DFT-LDA run on Ba2SnPbO6 (P4/mmm), under an applied pressure of 2.5 GPa finished: volume = 14.5 Å³/atom
DFT (PBE) run on HfVW (Imma) finished: volume = 17.3 Å³/atom
DFT-LDA run on SbSBr (antimony sulfobromide) (Pnma) finished: volume = 24.3 Å³/atom [expt.: volume = 26.01 Å³/atom (diffraction)]
MACE-MPA-0 (machine-learned potential) run on tetragonal bilayer strontium ruthenate, +1% uniaxial strain parallel to [100] finished: volume = 13.5 Å³/atom [expt.: unstrained Sr3Ru2O7 (I4/mmm): volume = 12.96 Å³/atom (diffraction)]
DFT (PBEsol) run on TaNb2P3 (I4/mmm), under an applied pressure of 4 GPa finished: volume = 15.5 Å³/atom
DFT (PBE) run on TaNbCN (R3m), -1% (10-10) biaxial strain finished: volume = 11.0 Å³/atom
MACE-MPA-0 (machine-learned potential) run on C14 NbMn2 finished: volume = 13.2 Å³/atom
PBE+D3 run on Li (lithium) (Fm-3m) finished: volume = 18.9 Å³/atom [expt.: volume = 21.35 Å³/atom (diffraction)]
DFT (PBEsol) run on Ta3V2N5 (Amm2) finished: volume = 9.8 Å³/atom
optB88-vdW run on Ca2BiTaO6 (I4/m) finished: volume = 14.3 Å³/atom
MACE-MPA-0 (machine-learned potential) run on CdCuO2 (R3m), -0.5% uniaxial strain along [0001] finished: volume = 14.2 Å³/atom
PBEsol+D3(BJ) run on chalcopyrite copper indium diselenide, +1.5% uniaxial strain parallel to [110] finished: volume = 23.5 Å³/atom [expt.: unstrained CuInSe2 (I-42d): volume = 24.30 Å³/atom (293 K, diffraction)]